Calculated properties

| Compound | Symmetry | Case | Theory | Result | experimental value |
|---|---|---|---|---|---|
| monoclinic U$_{4}$Hf$_{5}$P$_{10}$ | C2/m | - | r2SCAN meta-GGA | largest site-resolved magnetic moment 2.07 μB; saturation magnetisation μ_0M_s 0.00 T; spin polarization ratio at the Fermi energy (absolute value) 0.00 %; energetic preference for ferromagnetism over the lowest-lying alternative ordering -6 meV per magnetic atom | - |
| orthorhombic cadmium germanium arsenide (CdGeAs$_{2}$) | Pna2$_{1}$ | - | r2SCAN meta-GGA | modulus of rigidity (G) 31 GPa; Young modulus 79 GPa | CdGeAs2 (I-42d): shear modulus = 29.5 GPa, Young's modulus = 76.2 GPa |
| Tl2Nb4O11 | C2/c | (100) surface | r²SCAN+rVV10 | CBM depth below vacuum (semi-local functional) 2.46 eV; ionization energy (IE) calculated with a semilocal XC functional 5.19 eV | - |
| monoclinic InGaF$_{4}$ | P2$_{1}$/c | neutral indium-site vacancy, In-rich conditions | r2SCAN meta-GGA | defect formation enthalpy ΔH$_{f}$ 1.19 eV | - |
| orthorhombic TaMoCN | Pmm2 | - | r2SCAN meta-GGA | volume 10.6 Å³ per atom | - |
| Ra4Bi3 | I-43d | - | r²SCAN+rVV10 | density 7.86 g/cm³; formation energy with respect to competing phases 21 meV atom⁻¹; cohesive energy of the solid 3.08 eV atom⁻¹; D(E$_{F}$) 1.22 per eV per atom | - |
| rhombohedral NbW$_{2}$Se$_{2}$S$_{3}$Cl | R3m | - | r²SCAN+rVV10 | magnetization M 0.00 μ_B/atom | - |
| monoclinic CdSnO$_{2}$(OH)$_{2}$ | Cm | - | r2SCAN meta-GGA | ΔH$_{f}$ -1.38 eV atom⁻¹ | - |
| Sr2TeSe5 | Cmm2 | - | r2SCAN meta-GGA | ΔH$_{f}$ -1.13 eV atom⁻¹ | - |
| trigonal Cr$_{3}$Ta$_{9}$S$_{16}$ | P$\bar{3}$m1 | - | r2SCAN meta-GGA | density 7.84 g/cm³; formation energy with respect to competing phases 60 meV atom⁻¹; cohesive energy of the solid 5.76 eV atom⁻¹; D(E$_{F}$) 0.25 per eV per atom | - |
| tetragonal NaCa$_{11}$Mg$_{32}$Rh$_{16}$ (100) surface | P4mm | - | r2SCAN meta-GGA | specific surface energy 1.01 J/m2 | - |
| trigonal Ta$_{3}$Pt$_{3}$WSe$_{6}$S$_{8}$ | P$\bar{3}$ | - | r2SCAN meta-GGA | ΔH$_{f}$ -0.83 eV atom⁻¹ | - |